| compound | space group | case | observed | functional | remark | result |
|---|---|---|---|---|---|---|
| LiInO2 | P4/nmm | +1.5% biaxial strain in the (001) plane, other dimensions held | - | PBE+D3(BJ) | without LO-TO splitting | highest optical phonon frequency at Γ 684 1/cm |
| tetragonal Mn2Sb | P4/nmm | spins alternating (110) planes | Mn2Sb (tetragonal, P4/nmm): density = 6.99 g/cm³ | PBEsol | - | crystallographic density Dx 8.271 g/cc; average nearest-neighbor distance 2.600 angstrom |
| tetragonal LiAu3 | I4/mmm | - | - | PBE | - | average DOS within approximately ±0.2 eV of the Fermi level 0.241 states/eV per atom; Fermi velocity averaged over the Fermi surface 10.66 10⁵ m/s |
| LaCuOSe | P4/nmm | -0.8% biaxial strain in the (001) plane | unstrained LaCuOSe (P4/nmm): volume = 18.19 Å³/atom (diffraction) | PBEsol | - | volume 17.3 A^3/atom |